DFT results

* CsKIn2F6 (P21/m): r²SCAN+rVV10 energy of formation -2.77 eV per atom
* SnSi7 (Cmcm): r²SCAN+rVV10 volume 21.4 Å³ per atom
* Pt3Mo8Ti11Sc2B24 (Pmmm, #47): r2SCAN bulk modulus 251 GPa
* Ti2AuC (P4/nmm): r2SCAN density 9.19 g/cm³, energy above competing phases 68 meV/atom, cohesive energy 5.80 eV/atom, states at Fermi level 0.34 per eV per atom
* NiAs-type PtSb: r2SCAN shear modulus 33 GPa, Young's modulus 92 GPa
* Sc3BiAs (P4/nmm): r2SCAN (remark: the magnetic order is undecided) largest atomic moment 0.39 μB, magnetisation 0.05 T, size of the spin polarisation at Fermi level 27 %, lead of parallel spins over the best other order 0.0 meV per magnetic atom
* Ti3O2N2 (Cmmm, #65): r2SCAN energy of formation -2.44 eV per atom
* Lu9Zr10N20 (lutetium zirconium nitride) (R-3m, #166), (0001)-oriented surface: r2SCAN surface energy 0.55 J/m²
* Hf5Ru8In5 (I4/m), (100) surface: r2SCAN work function 3.78 eV
* WMo2B2 (tungsten molybdenum boride) (P4/mbm, #127), slab: large: RPBE (remark: +1.41 eV on another face) adsorption energy of C by RPBE 1.81 eV
* α-Na2Si2O5: r2SCAN shear modulus 36 GPa, Young's modulus 92 GPa [lab value: Na2Si2O5 (amorphous): shear modulus = 22.9 GPa, Young's modulus = 60.3 GPa]
* Rb2CdSn2S4 (rubidium cadmium tin sulfide) (Iba2, #45), neutral missing Cd atom, under cadmium-rich conditions: r2SCAN defect formation energy 1.76 eV
* SeO2 (Ama2, #40): r²SCAN+rVV10 volume 13.9 Å³ per atom [lab value: SeO2 (P42/mbc): volume = 14.75 Å³/atom (286 K, diffraction)]
* low-temperature Ir2LaSi2: r2SCAN volume 17.6 Å³ per atom [lab value: volume = 17.18 Å³/atom (diffraction)]
* Cs2MgAuAs (cesium magnesium gold arsenide) (Cmcm, #63): r2SCAN density 5.43 g/cm³, energy above competing phases 13 meV/atom
* Ba2MgSnTe4 (P2/m): r2SCAN bulk modulus 37 GPa
* Ga (Fm-3m): r2SCAN density 6.47 g/cm³, cohesive energy 2.70 eV/atom, states at Fermi level 0.40 per eV per atom [lab value: Ga (Cmce): density = 5.9 g/cm³ (298 K, rounded value), cohesive energy = 272 kJ/mol (heat of sublimation)]
* Li-Rh-In compound LiRh4In5 (C2/m, #12), (110)-oriented surface: r²SCAN+rVV10 surface energy 1.37 J/m²
* CaThN2 (I41/amd): HSE06 calculated band gap 1.90 eV
* RbLuO2 (P63/mmc): r2SCAN density 7.49 g/cm³, energy above competing phases -101 meV/atom, cohesive energy 5.64 eV/atom [lab value: RbLuO2 (R-3m): density = 7.6 g/cm³]
* Li15Al16O32 (lithium aluminum oxide) (R-3m, #166): r2SCAN energy above competing phases 30 meV/atom, states at Fermi level 0.20 per eV per atom
* AlSb (P42/mnm): r²SCAN+rVV10 net moment 0.00 μB per atom
* Cu4Te (P-3): r2SCAN energy of formation 0.01 eV per atom
* Co3B (I4/mcm), (103) surface: r2SCAN surface energy 2.51 J/m²
* RhBiSb (rhodium bismuth antimonide) (P21/c, #14), (001)-oriented surface: r²SCAN+rVV10 surface energy 1.08 J/m²
* ThMnAs2 (thorium manganese arsenide) (P-3m1, #164), elements: metals: r2SCAN energy of the cheapest swap of two unlike atoms 0.33 eV
* Sc5GeNb18S36 (P312, #149): r2SCAN shear modulus 61 GPa, Young's modulus 149 GPa
* WB2S4 (P-6m2), (10-12) surface: r²SCAN+rVV10 (remark: may be polar) surface energy 1.29 J/m²
* Cs3Na2GeAs3 (C2/m), (001) surface: band alignment in G0W0 (on r²SCAN's bands) ionisation energy by G0W0 2.55 eV, electron affinity by G0W0 at the most stable face 0.83 eV
* Lu2Se3 (lutetium selenide) (R-3c, #167): r²SCANh net moment 0.00 μB per atom
* Ca7CuZn8O16 (calcium copper zinc oxide) (P21, #4), (301)-oriented surface: r2SCAN surface energy 1.05 J/m²
* Hf4AsN4Te (Pmmm, #47): r2SCAN bulk modulus 121 GPa